compound  space group  case  experimental value  method  result
orthorhombic SrZn<sub>2</sub>O<sub>3</sub>  Immm, No. 71  -  -  the RPA on formation and cohesion (on r2SCAN's orbitals)  ACFDT-RPA formation energy -2.14 eV/atom; RPA cohesive energy 3.99 eV/atom
TlSe-type TlInS<sub>2</sub>  -  -  TlInS2 (P63/mmc): volume = 23.63 Å³/atom (diffraction)  the RPA on the volume (on r2SCAN's orbitals)  RPA equilibrium volume 25.27 A^3/atom
orthorhombic PbCu<sub>2</sub>Se<sub>2</sub>S  Cmc2<sub>1</sub>, No. 36  -  -  r²SCAN  crystal density 6.20 g/cm3; energy relative to the most stable decomposition products 113 meV per atom; energy of cohesion 3.38 eV/atom; total DOS at the Fermi energy 0.92 per eV per atom
tetragonal YIn<sub>2</sub>Sn  P4/mmm, No. 123  -  -  r2SCAN+rVV10  bulk modulus K 65 GPa
α-K<sub>2</sub>AgF<sub>4</sub>  -  (100) slab  -  r²SCAN  γ<sub>surf</sub> 0.23 J/m2
Cd4ZnTe5  I-4  -  -  G0W0 from r2SCAN (with r2SCAN's spin-orbit coupling added)  calculated direct bandgap E<sub>g</sub>,dir (G0W0 with SOC) 1.63 eV; calculated G0W0+SOC direct–fundamental gap difference 0.00 eV
FeMoO4  P-1  -  FeMoO4 (β (MnMoO4 type, monoclinic), C2/m): density = 4.368 g/cm³ (X-ray density)  r²SCAN  crystal density 4.48 g/cm3; energy relative to the most stable decomposition products 42 meV per atom; energy of cohesion 5.50 eV/atom
tetragonal CuCdAlTe<sub>3</sub>  I-42d, No. 122  -  -  r²SCAN  crystal density 5.44 g/cm3; energy relative to the most stable decomposition products 14 meV per atom; energy of cohesion 3.02 eV/atom
hexagonal Hf<sub>6</sub>FeGa<sub>2</sub>  P-62m, No. 189  -  -  r²SCAN  volume 19.2 A^3/atom
trigonal Na<sub>2</sub>SrO<sub>2</sub>  P-3m1, No. 164  -  -  r²SCAN  magnetic moment 0.00 μB per atom
orthorhombic MnNi<sub>5</sub>  Cmmm, No. 65  (001) slab  -  r²SCAN  γ<sub>surf</sub> 2.50 J/m2
Cs2SiP2  Ibam  -  -  diffusion Monte Carlo on cohesion (with LDA's fixed nodes)  atomisation energy per atom calculated with diffusion QMC 3.23 eV/atom
monoclinic LaCoO<sub>3</sub>  C2/c, No. 15  (11-1) slab  -  r²SCAN  IP 5.43 eV
orthorhombic FeCo<sub>14</sub>Ga  Cmmm, No. 65  -  -  r²SCAN  largest atomic magnetic moment 2.97 Bohr magnetons; magnetization 1.90 T; absolute spin polarisation at the Fermi level 68 %; energy of the lowest non-ferromagnetic order relative to the ferromagnetic state 73 meV per magnetic atom
Cs2TaCl6  Fm-3m  -  volume = 30.10 Å³/atom (200 K, diffraction)  r²SCAN  volume 31.5 A^3/atom
sulvanite-type Cu<sub>3</sub>TaTe<sub>4</sub>  -  -  -  r2SCAN+rVV10  shear modulus 25 GPa; Young's modulus E 61 GPa